Computed values

At the r2SCAN level, Li2ZrN2 (P-3m1) shows a calculated minimum vertical gap between the valence and conduction bands of 2.80 eV. According to r²SCAN+D3, CaF2·6H2O (P321) has a magnetic moment per atom of 0.00 μB per atom. In the lab, Na2S (Fm-3m) shows a volume of 23.39 Å³/atom (diffraction). According to r2SCAN, Na2S (I41/acd) has an average volume per atom of 21.9 A^3/atom. According to r²SCAN+U, InGaF6 (R-3) has an average volume per atom of 13.0 A^3/atom. In the lab, MgTi2O5 (Cmcm) shows a band gap of 3.6 eV (298 K). According to r²SCAN+U, karrooite (MgTi2O5) has a calculated minimum vertical gap between the valence and conduction bands of 3.49 eV. At the r²SCAN+rVV10 level, Na2ZnS2 (P-42m) shows an average volume per atom of 22.5 A^3/atom. According to r²SCAN+U, NaNiO3 (P2/m) has an average volume per atom of 12.7 A^3/atom. At the r2SCAN level, YNiBC (P4/nmm) shows a rigidity modulus of 94 GPa and a modulus of elasticity of 238 GPa. According to r2SCAN, LiMo3Se3 (Pcca) has an average volume per atom of 22.0 A^3/atom. According to r²SCAN+U, Cr2VO7 (P1) has a largest local moment of 2.27 Bohr magnetons, a spontaneous magnetization of 0.00 T and a magnetic energy difference ΔE = E_other − E_FM (lowest-energy other order) of -2 meV per magnetic atom. According to r²SCAN+rVV10, TlIrSe3 (Cmcm) has a magnetic moment per atom of 0.00 μB per atom. At the r²SCAN+U level, Pb3Cr2O8 (C2/c) shows a largest local moment of 0.79 Bohr magnetons, a spontaneous magnetization of 0.12 T and a magnetic energy difference ΔE = E_other − E_FM (lowest-energy other order) of 2 meV per magnetic atom. According to r2SCAN, V3BN (Cmcm) has a rigidity modulus of 153 GPa and a modulus of elasticity of 385 GPa. According to r2SCAN, BaSrPt2As2 (P-3m1) has a volumetric mass density of 8.52 g/cm3, a cohesive energy per atom of 4.63 eV/atom and a DOS at the Fermi level of 0.71 per eV per atom. According to r2SCAN, Cd2(CN2)F2 (P2/m) has a magnetic moment per atom of 0.00 μB per atom. At the r²SCAN+rVV10 level, MnFeO3(OH) (Pc) shows a magnetic moment per atom of 0.00 μB per atom. At the r2SCAN level, LuMg2TaN4 (P2/c) shows an average volume per atom of 11.2 A^3/atom. At the the learned potential PET-OMATPES, at its own relaxed structure and not DFT's level, CoV2O3F2 (C2/c) shows a volume after relaxation with a machine learning potential of 10.81 A^3/atom, an E_f (MLIP energies, MLIP-relaxed geometries) of -2.407 eV/atom and a machine-learned force field energy above the hull of competing phases at MLFF-optimised geometries of 104 meV per atom. At the r2SCAN level, RbAgPd2O4 (I4/mmm) shows a volumetric mass density of 6.44 g/cm3 and a cohesive energy per atom of 3.45 eV/atom. According to r2SCAN, Na3BiO3 (I-43m) has a magnetic moment per atom of 0.00 μB per atom. According to r2SCAN, K3NaO2 (P42/mcm) has an average volume per atom of 19.6 A^3/atom. At the r2SCAN level, Sc2IrO6 (P-31m) shows a volumetric mass density of 6.23 g/cm3, a decomposition energy ΔE_d (compound minus competing phases) of 142 meV per atom and a cohesive energy per atom of 5.90 eV/atom. According to r2SCAN, SrB (Cmcm) has an average volume per atom of 23.9 A^3/atom. According to r2SCAN, TaB3 (R-3m) has an average volume per atom of 9.8 A^3/atom.